Computed values

[GGA-PBEsol] YSc4InN6 (space group #8): orientationally averaged effective hole mass (harmonic average) = 0.644 m_e, shear modulus (VRH average) = 131.3 GPa, Young's modulus E in the Hill approximation = 322.1 GPa, polycrystalline Poisson's ratio ν (Hill average) = 0.226, v_L (polycrystal) = 8.272 km/s
[PET-OMAD-S (machine-learned potential)] WN (space group #139), +1.2% biaxial strain in the (001) plane: strain energy = 7.416 meV atom⁻¹, average of the two in-plane principal stresses (tension taken as positive) = 8.160 GPa
[GGA-PBE] Na2TaNbO6 (space group #148), -2% uniaxial strain along [0001] (remark: doubtful): orientationally averaged effective hole mass (harmonic average) = 3.199 m_e
[GGA-PBEsol] MnRuAs (space group P-62m): lattice parameter a = 6.442 Å, cell length c = 3.575 Å, density ρ = 8.953 g/cc, avg. NN distance r_NN = 2.490 Å, shortest Ru–neighbor distance in the first coordination shell = 2.429 Å, longest Ru bond length in the first coordination shell = 2.439 Å; vs experimental value: a = 6.518, c = 3.619 Å
[GGA-PBE] InGa2AlO6 (space group R3), +1.2% biaxial strain in the (0001) plane: m_e* = 0.24 m_e
[LDA] HfTiAg (space group #107), +1% biaxial strain in the (100) plane, other dimensions held: electronic DOS in a window of about ±0.2 eV centered on the Fermi energy = 0.537 states/eV per atom, average v_F = 3.901 10⁵ m/s
[GGA-PBEsol] LaYSc2O6 (space group I-42m), +0.5% biaxial strain in the (110) plane: cell volume per atom = 12.6 A^3/atom
[MACE-MPA-0 (machine-learned potential)] Co2ZrPt2 (space group I4/mmm): cell volume per atom = 16.1 A^3/atom
[GGA-PBEsol] ordered Sn0.5Si0.5O2 (space group #65), +1% biaxial strain in the (010) plane: strain energy = 4.134 meV atom⁻¹, average of the two in-plane principal stresses (tension taken as positive) = 6.891 GPa
[r²SCAN] TaNb2P3 (space group #43), +1.5% shear strain between [010] and [001]: strain energy = 1.238 meV atom⁻¹, shear stress σ_s = 1.678 GPa
[revTPSS] MoSiC2 (space group R3m) (remark: doubtful: it includes the strain energy of another functional's geometry): E_f = 0.25 eV per atom
[GGA-PBEsol] Pd3Ta (space group #139), on the lattice of Pd3Cu: second-order elastic constant C13 = 278.6 GPa, second-order elastic constant C33 = 477.4 GPa, second-order elastic constant C44 = 178.7 GPa, polycrystalline Poisson's ratio ν (Hill average) = 0.329, v_L (polycrystal) = 5.883 km/s, transverse sound velocity v_t of the polycrystalline aggregate = 2.973 km/s
[LDA] SnGeN2 (space group I-42d) (remark: doubtful: it includes the strain energy of another functional's geometry): E_f = 0.11 eV per atom
[r²SCAN] Sr3NiNb2O9 (space group P-3m1): largest on-site spin moment = 1.690 μB
[GGA-PBE] Na2MoO4 (space group #63), on the lattice of Na2CrO4 (remark: without LO-TO splitting): highest phonon wavenumber at q = 0 (without LO–TO splitting) = 912 1/cm; vs experimental value: unstrained Na2MoO4 (cubic spinel, Fd-3m): highest zone-centre phonon = 888 cm⁻¹ (powder, 300 K, Raman spectroscopy)
[PET-OMat-S (machine-learned potential)] La3CoBr3 (space group Pm-3m): v_L (polycrystal) = 3.757 km/s, transverse sound velocity v_t of the polycrystalline aggregate = 2.089 km/s, Debye temperature from elastic constants = 219.9 K
[GGA-PBEsol] FeCo3PdNi3 (space group P-4m2), -1.2% uniaxial strain along [001]: lattice parameter a = 3.560 Å, cell length c = 6.957 Å, density ρ = 9.702 g/cc, avg. NN distance r_NN = 2.458 Å, shortest Co–neighbor distance in the first coordination shell = 2.433 Å, longest Co bond length in the first coordination shell = 2.546 Å
[WC] Ag3Co (space group #44): electronic DOS in a window of about ±0.2 eV centered on the Fermi energy = 1.041 states/eV per atom, average v_F = 2.571 10⁵ m/s, spin polarization near the Fermi level = -71.88 %, largest on-site spin moment = 1.735 μB
[GGA-PBE] Ga2ScB3As6 (space group #156): E_f = -0.01 eV per atom
[PW91] SnGe7 (space group Cm): electronic DOS in a window of about ±0.2 eV centered on the Fermi energy = 0.045 states/eV per atom
[GGA-PBEsol] La2NiAlO6 (space group P4/mmm): cell volume per atom = 10.8 A^3/atom
[GGA-PBEsol] ordered SrIn0.8Al0.2 (space group #123) (remark: without LO-TO splitting): highest phonon wavenumber at q = 0 (without LO–TO splitting) = 181 1/cm
[GGA-PBEsol] ordered Hf0.6Zr0.4O2 (space group #139), +3% biaxial strain in the (001) plane: cell volume per atom = 11.2 A^3/atom
[GGA-PBEsol] α-quartz SiO2 (space group #154), -1% biaxial strain in the (0001) plane: lattice parameter a = 4.898 Å, cell length c = 5.452 Å, density ρ = 2.643 g/cc, avg. NN distance r_NN = 1.620 Å, shortest Si–neighbor distance in the first coordination shell = 1.620 Å, longest Si bond length in the first coordination shell = 1.624 Å; vs experimental value: SiO2 (low quartz, P3121): a = 4.914, c = 5.406 Å (298 K, synthetic, containing Li and Al in solid solution); unstrained SiO2 (β-quartz (low-temperature, trigonal), P3121): density = 2.65 g/cm³ (298 K)